Simulation summary

RPBE predicts that MnRu2NiAl4 (Cmmm, orthorhombic) (remark: doubtful: it includes the strain energy of another functional's geometry) has an energy of formation of -0.6 eV per atom.
DFT-PBE gives antifluorite diiridium phosphide an energy of formation of -0.4 eV per atom.
PET-OMat-S (machine-learned potential) predicts that Mo4SSe7 (P3m1) (remark: doubtful: it includes the strain energy of another functional's geometry) has an energy of formation of -0.7 eV per atom.
DFT-PBE gives Mg4ReN4 (P-43m, cubic) (remark: doubtful: it includes the strain energy of another functional's geometry) an energy of formation of 0.1 eV per atom.
DFT-PBE gives HfTaSe4 (C2/m, monoclinic) (remark: doubtful: it includes the strain energy of another functional's geometry) an energy of formation of -1.1 eV per atom.
DFT-PBE gives BiNbSe4 (Cm) an energy of formation of -0.4 eV per atom.
SevenNet-l3i5 (machine-learned potential) gives lutetium scandium oxide (P3m1, trigonal) an energy of formation of -3.5 eV per atom.
DFT (LDA) predicts that Co2FeAl (Cmcm) (remark: doubtful: it includes the strain energy of another functional's geometry) has an energy of formation of -0.3 eV per atom. When Co2FeAl (alloy, Pm-3m) is measured, the formation enthalpy is -90 kJ/mol (298 K, high-temperature direct synthesis calorimetry).
DFT-PBE gives Cs2Ga2SO3 (R-3m, rhombohedral) an energy of formation of -1.5 eV per atom.
revPBE+D3 predicts that CdInAlO4 (R3m, rhombohedral) (remark: doubtful: it includes the strain energy of another functional's geometry) has an energy of formation of -1.9 eV per atom.
r²SCAN+D3(BJ) gives NaWO3 (Pm-3m) an energy of formation of -2.3 eV per atom.
PET-OMAD-S (machine-learned potential) predicts that Si3C2Ge (P3m1, trigonal) has an energy of formation of 0.2 eV per atom.
DFT-r2SCAN predicts that MgCd3O4 (P3m1, trigonal) has an energy of formation of -1.6 eV per atom.
DFT-PBEsol gives AgBiV2O7 (C2, monoclinic) an energy of formation of -1.9 eV per atom.
MACE-MPA-0 (machine-learned potential) predicts that HfSiC2 (P3m1, trigonal) has an energy of formation of -0.1 eV per atom.
MS2 gives LiAu2SbI6 (P4/m, tetragonal) (remark: doubtful: it includes the strain energy of another functional's geometry) an energy of formation of 0.0 eV per atom.